Calculated properties

[LAK] CsCl-type MgPd (Pm-3m), +1% uniaxial strain along [001]: V/N = 16.4 A^3/atom; vs experimental value: unstrained MgPd (Pm-3m): volume 15.78 Å³/atom (diffraction)
[PET-MAD-S 1.6+D3(BJ) (machine-learned potential)] BaCaTi2O6 (#123): V/N = 11.9 A^3/atom
[SevenNet-0 (machine-learned potential)] CaF2-type platinum dialuminide: V/N = 17.5 A^3/atom; vs experimental value: volume 17.20 Å³/atom (diffraction)
[SevenNet-0 (machine-learned potential)] ScNbC2 (#166), +1% equibiaxial strain in (0001): V/N = 12.3 A^3/atom
[GGA-PBE] ordered In0.5Al0.5Sb (#8), -0.5% equibiaxial strain in (100): V/N = 25.8 A^3/atom
[GGA-PBEsol] HfZr2N3 (#164): V/N = 11.6 A^3/atom
[optB86b-vdW] cristobalite-type BAsO4 (I-4), +3% biaxial strain in the (001) plane: V/N = 11.8 A^3/atom; vs experimental value: unstrained BAsO4 (I-4): volume 11.26 Å³/atom (diffraction)
[r²SCAN] CSi7 (#8): V/N = 17.3 A^3/atom
[MACE-MPA-0 (machine-learned potential)] MnFeAs2O6 (Cm): V/N = 13.7 A^3/atom
[SevenNet-l3i5 (machine-learned potential)] ThCr2B6 (#71), -1% [001] uniaxial strain: V/N = 9.5 A^3/atom; vs experimental value: unstrained ThCr2B6 (Immm): volume 9.67 Å³/atom (diffraction)
[LDA] WPtTe4 (#8): V/N = 25.1 A^3/atom
[GGA-PBE] ordered NaBr0.25Cl0.75 (#221), +3% equibiaxial strain in (001): V/N = 25.2 A^3/atom
[PBE+D3(BJ)] Pt2SSe2Te (#6), -2.4% equibiaxial strain in (100): V/N = 20.2 A^3/atom
[EAM (force field)] TaW (Cmmm), -1.5% uniaxial strain along [100]: V/N = 16.7 A^3/atom
[r2SCAN+rVV10] BAs (P63/mmc), -3% biaxial strain in the (0001) plane: V/N = 17.3 A^3/atom; vs experimental value: unstrained BAs (F-43m): volume 13.63 Å³/atom (diffraction)
[GGA-PBEsol] Al2CTe (R3m), -2% uniaxial strain along [1-100]: V/N = 18.7 A^3/atom
[MACE-MPA-0 (machine-learned potential)] 2H-CuInO2 (P63/mmc): V/N = 14.4 A^3/atom; vs experimental value: CuInO2 (R-3m): volume 13.60 Å³/atom (diffraction)
[GGA-PBE] Zn2CuGeO4 (#160): V/N = 12.7 A^3/atom
[PET-OMat-S (machine-learned potential)] ordered Sn0.125Si0.875 (#146): V/N = 19.8 A^3/atom
[SevenNet-0 (machine-learned potential)] ThSbTe (#129): V/N = 30.2 A^3/atom
[GFN1-xTB (tight binding)] ordered Si2.5Ge0.5N4 (#6), -0.75% equibiaxial strain in (001): V/N = 11.5 A^3/atom
[LDA] PtPdNi2 (#8), spin-unpolarized: V/N = 12.3 A^3/atom
[GGA-PBE] BaHgTe2 (#166): V/N = 36.8 A^3/atom
[GGA-PBEsol] 2H-barium manganite (#194), under 1.5 GPa (remark: not the ground state): V/N = 13.3 A^3/atom; vs experimental value: BaMnO3 (P63/mmc) at ambient pressure: volume 13.54 Å³/atom (diffraction)
[r2SCAN+rVV10] VTaC2 (#123): V/N = 10.1 A^3/atom
[r2SCAN+rVV10] TiCoAl2 (#139): V/N = 13.6 A^3/atom
[GGA-PBEsol] BaLu2Zr (#187): V/N = 30.2 A^3/atom
[GGA-PBEsol] WSiC2 (R3m), +2.25% uniaxial strain along [0001]: V/N = 11.7 A^3/atom
[PET-OMAD-S (machine-learned potential)] rock salt scandium monosulfide: V/N = 17.0 A^3/atom; vs experimental value: volume 17.23 Å³/atom (diffraction)
[revTPSS] CuPt-ordered In2PAs (R3m): V/N = 27.2 A^3/atom
[LDA] C54-titanium disilicide, -2% equibiaxial strain in (001): V/N = 13.1 A^3/atom; vs experimental value: unstrained TiSi2 (Fddd): volume 14.14 Å³/atom (diffraction)
[GGA-PBEsol] ordered Ga0.25Al0.75N (#215), under 8 GPa: V/N = 10.3 A^3/atom